With PBEsol, we obtain for Ni3Ag3Sb2 (nickel silver antimonide) (P4mm) a ΔH_f of 0.03 eV/atom.
With LDA, we obtain for ThCr2Si2-type SrCo2P2 (remark: doubtful) a volume of 15.3 A^3/atom. In the lab, it shows a volume of 16.71 Å³/atom (diffraction).
With LDA, we obtain for a sheet of SnSb2Te4 a lowest q = 0 optical phonon frequency ν_opt (minus sign if imaginary) of 33.96 1/cm.
Calculations on fct CoPt with PBE yield a volume of 13.5 A^3/atom. Measurements on it find a volume of 13.34 Å³/atom (diffraction).
With PBE, we obtain for CdScAlTe4 (cadmium scandium aluminum telluride) (I-4) (fixed CdAlGaTe4 cell) a calculated lowest direct bandgap of 1.685 eV.
Calculations on ordered Sr0.5Ca0.5O (R-3m) with LDA yield an a-axis lattice constant of 3.462 Å, a unit cell dimension c of 17.02 Å, a mass density of 4.504 g/cm³ and an avg. NN distance r_NN of 2.427 Å.
Calculations on Al4P3As (Amm2) (on the lattice of Al4P3Sb) with PET-OMAD-S (machine-learned potential) (remark: without LO-TO splitting) yield a highest Γ-point phonon frequency of 390 1/cm.
With PBEsol, we obtain for Mg2TiGeO6 (R3) (uniaxial strain ε = -1.6% along [0001]) a calculated lowest direct bandgap of 3.330 eV.
With PBEsol, we obtain for zinc-blende GaN (under biaxial strain of +1.2% in the (001) plane) a lowest q = 0 optical phonon frequency ν_opt (minus sign if imaginary) of 520.0 1/cm and a ⟨ε_∞⟩ of 6.014. As measured, unstrained GaN (zinc blende, F-43m) has an electronic permittivity of 5.35 (single crystal, 300 K).
With PBEsol, we obtain for CaZn3O4 (calcium zinc oxide) (P3m1) a calculated band gap E_g of 0.57 eV.
With PBE0@PBE, we obtain for Ba2SrZr2SnO9 (P3m1) (under biaxial strain of -2% in the (0001) plane) a calculated lowest direct bandgap of 6.696 eV.
Calculations on AlB2-type LuB2 with AM05 yield a near-Fermi-level density of states (DOS, window half-width ≈ 0.2 eV) of 0.296 states/eV per atom and a mean Fermi speed of 6.878 10⁵ m/s.
With SevenNet-l3i5 (machine-learned potential), we obtain for body-centered cubic Ta a v_L (polycrystal) of 3.706 km s⁻¹, a polycrystalline transverse sound velocity of 1.140 km s⁻¹ and an elastic Debye temperature θ_D of 146.7 K. Measurements on Ta (Im-3m) find a longitudinal speed of sound of 4.158 km/s (cubic, 0 K), a transverse speed of sound of 2.03 km/s and a Debye temperature of 245 K (representative value).
Calculations on Sr2Mn2O5 (Pbam) (+1.5% biaxial strain in the (010) plane, other dimensions held) with PBEsol (remark: not the ground state) yield a largest local magnetic moment (spin contribution) of 3.455 μB, a strain energy E_s of 4.954 meV atom⁻¹ and a mean in-plane normal stress in the tension-positive convention of 4.300 GPa. As measured, Sr2Mn2O5 (Pbam) has an ordered moment of 3.44 μB (for Mn, at 20 K, by neutron diffraction, on a powder).
Calculations on HgMg2S2Se (P3m1) with PET-OMat-S (machine-learned potential) yield a G_VRH of 16.73 GPa, a modulus of elasticity (Hill average) of 45.14 GPa, an elastic modulus C11 of 77.84 GPa, an elastic modulus C12 of 38.93 GPa, an elastic modulus C13 of 33.30 GPa and an elastic modulus C33 of 81.17 GPa.
With PET-MAD-S 1.6 (machine-learned potential), we obtain for intermetallic AgCu2Sn (Fm-3m) (under biaxial strain of +4.5% in the (111) plane) a strain energy E_s of 36.66 meV atom⁻¹ and a mean in-plane normal stress in the tension-positive convention of 7.833 GPa.